DFT results

Task: estimate the r2SCAN, from the Fermi surface result for MoRh2 (Pnma, No. 62).
Answer: mean plasma frequency 3.83 eV

Q: What does r²SCAN give for the (331) TaV2 Laves phase surface (Fd-3m, No. 227)?
A: The surface energy is 3.00 J/m2.

Task: estimate the r²SCAN result for the (02-21) Zr2NiAl3 surface (R-3m, No. 166).
Answer: surface energy 1.87 J/m2

Q: What does r2SCAN+U give for the (10-10) surface of FeAlTeO6 (P-31c)?
A: The surface energy is 1.28 J/m2.

Q: What does strained cells' stresses (r2SCAN+rVV10) give for Li2Tl2GeTe4 (Ibam, No. 72) (temperature: 600, bands: hse06, carriers: electrons, doping: 19)?
A: The longitudinal modulus, as AMSET was given it is 31 GPa.

Task: estimate the HSE result for PrPdH4 (Cmcm).
Answer: volume 10.2 Å³/atom

Task: estimate the r²SCAN result for TaW3 (Immm).
Answer: formation energy -0.09 eV/atom

Q: What does r²SCAN give for the (101) Ag2InBS4 surface (I-4, No. 82)?
A: The surface energy is 0.31 J/m2.

As measured, CaSiO3 (C2/c) has a volume of 13.27 Å³/atom (diffraction).
Q: What does r2SCAN, at 300 K with vibrations give for two-layer pseudowollastonite (calcium metasilicate)?
A: The volume at 300 K with vibrations by r2SCAN is 13.41 Å³ per atom.

Task: estimate the HSE result for Ra2Mg(BO3)2 (R-3m, No. 166).
Answer: calculated band gap 6.07 eV

Q: What does Boltzmann equation in r2SCAN+U, with Mg's mass set to 87.6 give for Ba2MgCoV2F14 (C2/c, No. 15) (temperature: 300, mass of: Mg, mass: 87.6) (remark: without scattering by spins)?
A: The mean lattice thermal conductivity at 300 K by the Boltzmann equation in r2SCAN+U, with one element's mass changed is 0.98 W/(m K), the lattice thermal conductivity in its best direction at 300 K by the Boltzmann equation in r2SCAN+U, with one element's mass changed is 1.15 W/(m K), the lattice thermal conductivity in its worst direction at 300 K by the Boltzmann equation in r2SCAN+U, with one element's mass changed is 0.73 W/(m K), the ratio of the best direction's lattice thermal conductivity to the worst's at 300 K by the Boltzmann equation in r2SCAN+U, with one element's mass changed is 1.59, the mean lattice thermal conductivity with one isotope of each element at 300 K by the Boltzmann equation in r2SCAN+U, with one element's mass changed is 0.98 W/(m K) and the lattice thermal conductivity along a at 300 K by the Boltzmann equation in r2SCAN+U, with one element's mass changed is 0.73 W/(m K).

Q: What does r2SCAN+rVV10 give for Ag2HgGeSeS3 (Pmn2_1, No. 31)?
A: The bulk modulus is 55 GPa.

Q: What does the bands' velocities (r2SCAN, with PBEsol's spin-orbit correction) give for Sc3SbTe2 (Immm, No. 71)?
A: The plasma energy in r2SCAN is 4.11 eV.

Q: What does r2SCAN+rVV10 give for LaAuSb2 (P4/nmm) (remark: with spin-orbit coupling)?
A: The energy above competing phases is 41 meV/atom.

Q: What does r2SCAN+rVV10, from the optical spectrum give for TlSr4O5 (I4/m, No. 87)?
A: The plasma energy of the free electrons is 1.79 eV.

Q: What does Boltzmann equation in r2SCAN+rVV10 give for Ag2HgSnTe4 (I-4, No. 82) (temperature: 300) (remark: without scattering by electrons)?
A: The mean lattice thermal conductivity in r2SCAN with dispersion forces at 300 K is 0.60 W/(m K), the lattice thermal conductivity in its worst direction at 300 K by the Boltzmann equation in r2SCAN is 0.53 W/(m K) and the ratio of the best direction's lattice thermal conductivity to the worst's at 300 K by the Boltzmann equation in r2SCAN is 1.16.

Task: estimate the r2SCAN0 result for double perovskite Ba2ErSbO6 (remark: 4f levels left out).
Answer: calculated band gap 7.16 eV

Task: estimate the GGA-PBEsol result for the (11-20) surface of Hf3Co2In3 (P-62m) (no spin).
Answer: surface energy 1.75 J/m2

Task: estimate the HSE result for NaLiAs2S4 (P1, No. 1).
Answer: calculated band gap 1.98 eV

Q: What does r2SCAN+rVV10 give for BaGa (R-3m, No. 166)?
A: The density is 4.46 g/cm³, the energy above competing phases is 18 meV/atom, the cohesive energy is 3.11 eV/atom and the states at Fermi level is 0.31 per eV per atom.

Task: estimate the r²SCAN result for Ba3Ca2Si2N6 (C2/c, No. 15).
Answer: lattice thermal conductivity along a at 300 K by the Boltzmann equation in r2SCAN 2.90 W/(m K), lattice thermal conductivity along b at 300 K by the Boltzmann equation in r2SCAN 2.46 W/(m K), lattice thermal conductivity along c at 300 K by the Boltzmann equation in r2SCAN 2.46 W/(m K), free path beyond which half of the heat is carried at 300 K by the Boltzmann equation in r2SCAN 28.6 nm, mean lattice thermal conductivity with one isotope of each element at 300 K by the Boltzmann equation in r2SCAN 2.61 W/(m K) and share of the heat-carrying phonons' scattering that is by four-phonon collisions at 300 K by the Boltzmann equation in r2SCAN 7.0 %

Task: estimate the r²SCAN result for Ga6SnTe10 (C2, No. 5).
Answer: electronic permittivity by r2SCAN 9.79

Task: estimate the HSE result for BiMgO3 (R3, No. 146).
Answer: calculated band gap 1.98 eV

Q: What does HSE give for Cd3AsI2Cl (Pm, No. 6)?
A: The density-of-states mass of the holes in HSE06 is 0.84 mₑ, the density-of-states mass of the electrons in HSE06 is 0.18 mₑ, the complexity factor of the holes in HSE06 is 2.4, the hole mass in HSE06, in the lightest direction is 0.19 mₑ, the hole mass in HSE06, in the heaviest direction is 5.25 mₑ and the least vertical distance from the holes' band to the next, near its edge, in HSE06 is 0.20 eV.

Task: estimate the r²SCAN result for ScPdCu4 (F-43m, No. 216).
Answer: calculated band gap 0.00 eV

Q: What does r²SCAN give for MgIn2O4 (magnesium indium oxide) (Imma, No. 74)?
A: The electronic permittivity by r2SCAN is 3.97.

When ZnAs (Pbca) is measured, the thermal conductivity is 2 W/(m K) (295 K, total conductivity measured at 2-400 K).
Q: What does Boltzmann equation in r2SCAN give for CdSb-type zinc monoarsenide?
A: The share of the lattice thermal conductivity that is tunnelling between modes at 300 K by the Boltzmann equation in r2SCAN is 6.00 %, the ratio of the lattice thermal conductivity in r2SCAN at 300 K in the best direction to that in the worst is 1.24, the lattice thermal conductivity in r2SCAN at 300 K in the worst direction is 2.87 W/(m K), the mean width of the phonons, as a share of their frequency, in r2SCAN at 300 K is 3.9 % and the mean lattice thermal conductivity at 300 K by the Boltzmann equation in r2SCAN is 3.30 W/(m K).

Q: What does r²SCAN give for the (11-22) Ca5CuPb3 surface (P6_3/mcm, No. 193)?
A: The surface energy is 0.61 J/m2.

Task: estimate the r²SCAN result for Ti4CO5 (C2, No. 5).
Answer: volume 10.5 Å³/atom

Q: What does r2SCAN+rVV10 give for the (01-15) surface of BiSn3Te4 (R-3m)?
A: The surface energy is 0.31 J/m2.

Q: What does HSE give for Ca2ZnN2 (I4/mmm, No. 139) (temperature: 300)?
A: The lattice thermal conductivity in its best direction at 300 K by the Boltzmann equation in HSE06 is 13.84 W/(m K), the mean lattice thermal conductivity with one isotope of each element at 300 K by the Boltzmann equation in HSE06 is 12.30 W/(m K), the share of the heat-carrying phonons' scattering that is by four-phonon collisions at 300 K by the Boltzmann equation in HSE06 is 6.4 %, the free path beyond which half of the heat is carried at 300 K by the Boltzmann equation in HSE06 is 27.9 nm, the lattice thermal conductivity along a at 300 K by the Boltzmann equation in HSE06 is 10.32 W/(m K) and the lattice thermal conductivity along b at 300 K by the Boltzmann equation in HSE06 is 10.32 W/(m K).

Task: estimate the r2SCAN with the gap of HSE06, with independent particles result for Cd6SnO8 (Fm-3m, No. 225).
Answer: film's extinction coefficient k at 365 nm 0.31 and film's refractive index n at 365 nm 2.42